First-principles data

Q: What does HSE06 give for IrOsSbTe₃ in P2₁?
A: The calculated direct gap Eg^dir is 1.18 eV.

Task: estimate the PBE result for CaLi₂Po₂ in P3̄m1.
Answer: calculated VBM–CBM gap 1.8 eV

Q: What does r2SCAN give for CaNaO₆V₂ in C2/m?
A: The V/N is 13 Å^3/atom.

Q: What does PBEsol+DMFT at 600 K with a fixed double counting, paramagnetic give for Co₂KSe₂ in I4/mmm (double counting: fixed, kelvin: 600)?
A: The band gap of the paramagnetic state from DMFT is 0.0 eV, the DFT+DMFT mass enhancement factor is 4.5, the DMFT Sommerfeld coefficient per mole of formula units is 97.5 mJ/(mol K²), the largest long-lived local moment along one axis in paramagnetic DMFT is 1.6 Bohr magnetons and the highest DMFT-calculated instantaneous local moment along the quantization axis is 1.92 Bohr magnetons.

Q: What does r2SCAN give for EuF₆Th in P6̄m2?
A: The magnetic moment is 0.9 μ_B/atom.

Q: What does PBE+U give for FOV in Pmn2₁?
A: The heat of formation is -2.8 eV/atom.

Experimentally, DyPdSn (Pnma) has a volume of 21.63 Å³/atom (diffraction).
Q: What does PBE give for DyPdSn in P-62m?
A: The V/N is 22 Å^3/atom.

Task: estimate the r2SCAN result for Cd₄HfO₈Pb in P2/m.
Answer: volumetric mass density 8.69 g/cm^3, formation energy with respect to competing phases 26 meV atom⁻¹ and E_coh 4.32 eV/atom

Task: estimate the r2SCAN result for Mn₃O₁₀S₂ in P2₁/c.
Answer: volumetric mass density 3.58 g/cm^3, formation energy with respect to competing phases 62 meV atom⁻¹ and E_coh 4.65 eV/atom

Q: What does r²SCAN+rVV10 give for K₈Nb₈O₃₉V₆ in P3̄m1?
A: The V/N is 15 Å^3/atom.

Task: estimate the r2SCAN result for NiO₆Pr₂Si in R3̄.
Answer: volumetric mass density 7.07 g/cm^3 and formation energy with respect to competing phases 63 meV atom⁻¹

Q: What does HSE06 give for Mn₂O₆ScTa in R3?
A: The calculated VBM–CBM gap is 4.2 eV.

Q: What does r2SCAN give for Pt₃Y₇ in P6₃mc?
A: The V/N is 27 Å^3/atom.

Task: estimate the PBE result for α-AlLiO₆Si₂.
Answer: calculated direct gap Eg^dir 5.48 eV

Task: estimate the r²SCAN+U result for FeMnO₆Y₂ in P2₁/c.
Answer: volumetric mass density 5.65 g/cm^3

Q: What does vdW-DF-cx give for H₂MgO₂ in Fdd2?
A: The formation energy with respect to competing phases is 33 meV atom⁻¹.